DFT results

[DFT-HSE06] stillwellite-type strontium borophosphate: volume = 12 Å³ per atom [experiment: volume = 11.75 Å³/atom (diffraction)]
[DFT-r2SCAN] Ag₃Cu₂Al₃ (P3m1), (112̄0) facet, 5.7 Å thick film (remark: doubtful): density of states within about 0.2 eV of the Fermi level = 0.281 states/eV per atom
[DFT-HSE06] δ′-dititanium nitride, (101) facet, 11.2 Å thick film: work function = 2.7 eV
[DFT-r2SCAN] BaClBr (Pnma), neutral Cl_Br defect, 24-atom simulation cell, with respect to the elemental phases: defect formation energy = -0.4 eV
[DFT-r2SCAN] Ti₂Mo₅ (R3̄m): density of states within about 0.4 eV of the Fermi level = 0.772 states/eV per atom
[DFT-PBEsol] sphalerite zinc telluride, Zr_Zn defect, 1 of 16 replaced (remark: doubtful: the moment doesn't fit the electron count, so bands are partly filled on this k-mesh): net spin moment of the cell = 1.75 μB, largest spin moment on one atom = 0.948 μB
[DFT-PBEsol] TiCu₃ (P6₃/mmc), Li_Cu defect, 1 of 18 replaced: substitution energy = 0.4 eV
[DFT-r2SCAN] TiTaAl₄ (Cmcm), Sc_Ti defect, 1 of 6 replaced: density of states within about 0.4 eV of the Fermi level = 0.386 states/eV per atom
[DFT-r2SCAN] La₄PtPd₃ (Pmm2): density of states within about 0.4 eV of the Fermi level = 0.737 states/eV per atom
[WC] Ta₃W₄Mo₂ (P3̄m1), (0001) facet, 16.5 Å thick film: work function = 3.8 eV
[DFT-r2SCAN] BaSrMg2Bi4 (I4mm), (100) surface, 11.6 Å film: surface energy = 0.6 J/m²
[DFT (LDA)] SiBiTe₃, neutral V_Te defect in a sheet, 30-atom simulation cell, with respect to the elemental phases (remark: doubtful: it includes the strain energy of another functional's geometry): defect formation energy = 1.7 eV
[DFT-PBEsol] ordered In₀.₅Al₀.₅Sb₀.₅As₀.₅ (P3m1), (112̄0) facet, 4.3 Å thick film: electron affinity = 3.7 eV
[DFT-r2SCAN] Cu3Au-type NbIr₃: theoretical band gap = 0.0 eV
[PET-OMAD-S (machine-learned potential)] SrLa₂Ag (P4mm) (remark: doubtful: it relaxed to a cell whose proportions differ from the given one's by over 8%): lowest optical phonon at the zone centre (negative if imaginary) = 22.52 cm⁻¹
[DFT-HSE06] La₂Pd₆B (P3̄m1), neutral Bᵢ defect, 27-atom simulation cell, with respect to the elemental phases (remark: doubtful: it includes the strain energy of another functional's geometry): defect formation energy = 1.5 eV